Compound & Space group & System & Functional & Remark & Result & observed \\
\hline
ordered Sn$_{0.1}$Si$_{0.3}$Ge$_{0.6}$ & Cm & pressure: 8 GPa & HSE & without LO-TO splitting & highest zone-center phonon frequency 449 cm-1 & - \\
CuCo$_{2}$Ti$_{2}$ & Immm & - & r²SCAN+rVV10 & - & density of states within about 0.2 eV of the Fermi level 0.967 states/eV per atom & - \\
ordered Si$_{0.5}$Ge$_{0.5}$ & P6$_{3}$mc & - & Tersoff (force field) & without LO-TO splitting & highest zone-center phonon frequency 447 cm-1 & Si0.5Ge0.5 (diamond-type random alloy, Fd-3m): highest zone-centre phonon = 490 cm⁻¹ (film, 300 K, Raman scattering) \\
epsilon-SnAg$_{3}$ & Pmmn & +2% (001) biaxial strain & LDA & - & volume 17.8 Å³/atom & unstrained SnAg3 (Pmmn): volume = 18.49 Å³/atom (diffraction) \\
WC-type zirconium monotelluride & - & - & r²SCAN & - & volume 24.3 Å³/atom & volume = 23.63 Å³/atom (diffraction) \\
ordered Mg$_{0.5}$Zn$_{0.5}$Se$_{0.5}$Te$_{0.5}$ & Cc & - & GGA-PBEsol & without LO-TO splitting & highest zone-center phonon frequency 285 cm-1 & - \\
Ge2As2Te5 & P-3m1 & - & HISS & - & computed smallest direct gap 0.690 eV & - \\
MnFr$_{2}$I$_{6}$ & Fm-3m & - & LAK & doubtful: it includes the strain energy of another functional's geometry & formation energy -1.21 eV/atom & - \\
KNO3 & R3m & - & CHGNet 0.3.0 (machine-learned potential) & - & volume 16.6 Å³/atom & volume = 15.53 Å³/atom (298 K, diffraction) \\
ordered In$_{0.75}$Ga$_{0.25}$As$_{0.75}$Sb$_{0.25}$ & R3m & - & GGA-PBEsol & - & lowest optical phonon at the zone centre (negative if imaginary) 33.00 cm⁻¹ & - \\
Ga$_{2}$ZnSTeSe$_{2}$ & P1 & - & MS-B86bl & - & mean electron effective mass 0.17 m_e & - \\
orthorhombic barium metasilicate & - & - & GGA-PBEsol & - & lowest optical phonon at the zone centre (negative if imaginary) 42.41 cm⁻¹; mean electronic relative permittivity 3.062; long-wavelength refractive index (mean over directions) 1.750 & refractive index = 1.67 \\